perovskite CsCdF3, Hg substitutional on Cd (Hg_{Cd}), 1/7 substitution by LDA → calculated widest gap near the Fermi level 2.442 eV, calculated gap between filled and empty levels 2.442 eV
Na2SVO4F3 [P-1], neutral V vacancy (site 1 of 2), 44-atom cell by HISS → calculated widest gap near the Fermi level 3.252 eV, calculated gap between filled and empty levels 3.252 eV, net spin moment of the cell 3 μB, largest spin moment on one atom 0.842 μB
CaTl2O4 [Cmcm], Ge substituting for Tl, 1 in 12 by HSE06 → calculated widest gap near the Fermi level 0.980 eV, calculated gap between filled and empty levels 0.000 eV
double perovskite Cs2NaCeCl6 by HSE06 (remark: doubtful) → calculated widest gap near the Fermi level 4.807 eV [experimental value: Cs2NaCeCl6 (Fm-3m): optical gap 3.52 eV (nanostructure, UV-vis absorption)]